DFT results

compound	space group	case	lab value	theory	remark	maximum zone-center phonon frequency (no LO-TO splitting) [cm^-1]
dicobalt nitride	#58	-	-	DFT-PBEsol	without LO-TO splitting	632
Cs2CaI4	#139	biaxially strained by -0.8% in the (001) plane	-	DFT-PBEsol	without LO-TO splitting	204
NbNi5	Cmmm	-	-	DFT-HSE06	without LO-TO splitting	265
4H-carborundum	-	sheared by +3% between the [0001] and [1-100] axes	unstrained SiC (3-layer polytype, F-43m): highest zone-centre phonon 795 cm⁻¹ (Raman)	DFT (LDA)	without LO-TO splitting	918